Calculated properties

| compound | space group | case | theory | result | observed |
|---|---|---|---|---|---|
| In2Ga8As5Sb5 | P1 | Cd substituting for Ga (site 1 of 8), 1 in 16 | GGA-PBEsol | lattice parameter a 4.210 Å; unit-cell edge length b 7.364 Å; c-axis length 17.50 Å; ⟨d⟩ from the doped site to its 4 NNs 2.703 Å; ΔV_atom/V_atom 0.644 % | - |
| WMoN2 | P3m1 | under -1.6% of biaxial strain in the (0001) plane | GGA-PBE | lattice parameter a 2.812 Å; c-axis length 11.63 Å | - |
| TiSiO4 | Cmmm | - | GGA-PBE | lattice parameter a 6.298 Å; unit-cell edge length b 6.363 Å; c-axis length 2.804 Å | - |
| Pb1 S3 Si1 | R3c | - | GGA-PBEsol | lattice parameter a 6.600 Å; c-axis length 21.27 Å; ρ 4.117 g/cc; mean nearest-neighbour distance 2.217 Å; mean Pb–neighbor distance (6 nearest neighbors) 2.935 Å | - |
| rutile TiO2 | P42/mnm | Nb substituting for Ti, 1 in 8 | GGA-PBE | lattice parameter a 4.676 Å; c-axis length 2.979 Å; ⟨d⟩ from the doped site to its 6 NNs 1.998 Å; ΔV_atom/V_atom 1.821 % | - |
| BaZnAsF | P4/nmm | - | r²SCAN | lattice parameter a 4.235 Å; c-axis length 9.559 Å | a = 4.238, c = 9.528 Å (tetragonal ZrCuSiAs-type, 300 K, powder XRD) |
| C2 Hf1 Si1 | Cm | - | GGA-PBEsol | lattice parameter a 21.54 Å; unit-cell edge length b 3.286 Å; c-axis length 5.966 Å; ρ 7.534 g/cc; mean nearest-neighbour distance 1.959 Å; cell angle beta (conventional cell) 105.6 deg | - |
| Al8 Cu1 Mo2 Ni1 | P4/mmm | - | GGA-PBEsol | lattice parameter a 6.106 Å; c-axis length 5.516 Å | - |